Calculations on rock-salt silver bromide (Fm-3m, no. 225) with PBEsol yield a computed band gap of 0.5 eV. In the lab, AgBr (Fm-3m) shows a band gap of 2.5 eV (powder, UV-vis diffuse reflectance). With r²SCAN+D4, we obtain for LiOH (lithium hydroxide) (P4/nmm, no. 129) (+1% biaxial strain in the (001) plane) a mean electron mass of 0.67 m_e. With PET-OMat-S (machine-learned potential), we obtain for Co1 Mn1 O6 Ti2 (R3, no. 146) (remark: not the ground state; without LO-TO splitting) a top optical phonon of 665 cm-1. Calculations on Cr1 Eu1 Hf1 K1 O6 (F-43m, no. 216) with PBEsol yield an energy of formation of -2.6 eV/atom. Calculations on K2 N6 Ni1 O12 Sr1 (Fm-3, no. 202) (at 1.5 GPa) with BLYP yield a net moment of 0.1 μB/atom. With PBEsol, we obtain for O6 Pb2 Sn1 Ti1 (P4/mmm, no. 123) an energy of formation of -1.9 eV/atom. Calculations on ordered Sn0.25Si0.25Ge0.5 (P3m1, no. 156) (+2% biaxial strain in the (0001) plane) with PBE yield a density of states at the Fermi level of 0.063 states/eV per atom, an energy relative to the unstrained cell of 8.382 meV/atom and a mean in-plane stress, positive in tension of 2.519 GPa. With PBE, we obtain for S4 V1 Zr1 (P-6m2, no. 187) (+1% biaxial strain in the (0001) plane, other dimensions held) a density of states within about 0.2 eV of the Fermi level of 0.341 states/eV per atom, a spin polarisation near the Fermi level of -49.65 % and a largest spin moment on one atom of 0.827 μB. With LDA (VWN), we obtain for GeOSe (P4/nmm) (on the lattice of ZrOSe) a density of states within about 0.2 eV of the Fermi level of 0.457 states/eV per atom. With PW91, we obtain for Ga1 Mn1 (P4/mmm, no. 123) (on the lattice of TiGa) a net moment of 1.4 μB/atom. With PET-OMAD-S+D3(BJ) (machine-learned potential), we obtain for Br3 Cl3 Cs2 Sn2 (P4mm, no. 99) (+1.6% biaxial strain in the (110) plane, other dimensions held) an energy relative to the unstrained cell of 2.957 meV/atom and a mean in-plane stress, positive in tension of 0.824 GPa. Calculations on IrAl (Pnma) (on the lattice of IrSi) with r2SCAN yield a density of states within about 0.2 eV of the Fermi level of 0.439 states/eV per atom. With AM05, we obtain for Ag1 Ni1 Se1 Te1 (R3m, no. 160) (at 12 GPa) a mean Fermi velocity of 6.067 10⁵ m/s. With GFN1-xTB (tight binding), we obtain for 24R-SiC (R3m) (+1.5% uniaxial strain along [11-20], other dimensions held) a hole mass (harmonic mean over directions) of 0.844 m_e. Measurements on unstrained SiC (α, P63mc) find a hole mass of 1 m_e (weighted average). Calculations on Bi1 Cs2 O4 P1 (C2, no. 5) with PBE+U (remark: doubtful) yield a hole mass (harmonic mean over directions) of 3.592 m_e. Calculations on Ga2 In1 N6 Sc3 (C2, no. 5) with PET-OMAD-S (machine-learned potential) yield a volume of 11 Å³/atom.